Crystal & Symmetry & System & experiment & Functional & Remark & Enthalpy of formation [eV/atom] \\
\hline
orthorhombic In$_7$Zn$_5$ & Pmm2 & - & - & vdW-DF3-opt1 & doubtful: it includes the strain energy of another functional's geometry & 0.11 \\
orthorhombic Ti$_2$MnPt$_2$CoAl$_2$ & C222 & C222 site ordering & - & HSE06 & doubtful: it includes the strain energy of another functional's geometry & -0.81 \\
tetragonal Ta$_2$CrZn & P4/mmm & - & - & RPA@r2SCAN & - & 0.02 \\
tetragonal BaGa$_2$SnO$_6$ & P4/mmm & - & - & MS-PBEl & - & -1.49 \\
rhombohedral Sc$_4$PdAg$_2$Ga & R-3m & - & - & r²SCAN & - & -0.56 \\
orthorhombic VMnCoPt & Pmmm & - & - & r²SCAN & doubtful & -0.43 \\
Zr12In2BiPb & Fm-3 & - & - & r²SCAN & - & -0.27 \\
rhombohedral SrZnO$_2$ & R-3m & - & - & r²SCAN & - & -2.20 \\
tetragonal Rb$_2$SrF$_2$I$_2$ & I4/mmm & - & - & SevenNet-0 (machine-learned potential) & - & -2.48 \\
tetragonal HfRhPtZn & I-4m2 & - & - & PET-OMat-S (machine-learned potential) & - & -0.89 \\
tetragonal AgNaIn$_2$S$_4$ & I-42m & - & - & LDA & doubtful: it includes the strain energy of another functional's geometry & -0.68 \\
trigonal Ti$_2$Pt$_3$S$_6$Se$_4$ & P3m1 & - & - & r2SCAN+D3(BJ) & - & -0.85 \\
Ca2Zn4AlSn3 & C222 & - & - & LDA & - & -0.29 \\
rhombohedral CoNiGe$_2$Si$_2$ & R3m & - & - & PET-OMat-S (machine-learned potential) & - & -0.28 \\
tetragonal ordered PbZr$_{0.5}$Ti$_{0.5}$O$_3$ & P4/mmm & - & - & SevenNet-0 (machine-learned potential) & - & -2.35 \\
tetragonal CaAgZnSi$_2$ & I-4m2 & - & - & LDA & - & -0.39 \\
orthorhombic NbPt$_2$ & Immm & - & - & AM05 & doubtful: it includes the strain energy of another functional's geometry & -0.73 \\
Ti2Au2AlTl & P-4m2 & - & - & RPA@r2SCAN & - & -0.24 \\
hexagonal Ta$_6$SiC$_2$ & P-6 & - & - & PBEsol & - & -0.22 \\
hexagonal TiFeGe & P6$_3$/mmc & - & - & SCAN+rVV10 & doubtful: it includes the strain energy of another functional's geometry & -0.41 \\
cubic VNi$_5$ & F-43m & - & - & r²SCAN & - & 0.01 \\
ReSn2S2Se4 & P3m1 & - & - & rev-vdW-DF2 & - & -0.08 \\
Ga4Al3Sb4As3 & Imm2 & - & - & PET-OMat-S (machine-learned potential) & - & -0.21 \\
hexagonal ScSb & P6$_3$/mmc & - & ScSb (Fm-3m): formation enthalpy -224 kJ/mol, or -1.161 eV/atom (298 K, direct synthesis calorimetry) & r²SCAN & - & -1.12 \\
tetragonal ordered Si$_{0.5}$Sn$_{0.5}$ & P4$_1$22 & - & - & rVV10 & - & 0.17 \\
tetragonal LaCoSb & I4$_1$md & - & - & OFR2 & - & -0.67 \\
tetragonal Fe$_3$Ni$_4$Si & I4/mmm & - & - & optB86b-vdW & doubtful: it includes the strain energy of another functional's geometry & -0.18 \\
monoclinic La$_3$Au$_2$Ga$_2$ & C2/m & - & - & optPBE-vdW & doubtful: it includes the strain energy of another functional's geometry & -0.72 \\
hexagonal SrO & P6$_3$/mmc & - & SrO (Fm-3m): formation enthalpy -590.4 kJ/mol (298 K) & RPA@r2SCAN & - & -2.94 \\
trigonal Sn$_3$S$_4$Te$_2$ & P-3m1 & - & - & r2SCAN+rVV10 & - & -0.35 \\
tetragonal Hf$_2$NbGa$_2$ & P4/mbm & - & - & HSE06 & - & -0.48 \\
rhombohedral Cu$_2$Zn$_3$Ga$_3$ & R32 & - & - & HSE06 & - & -0.02 \\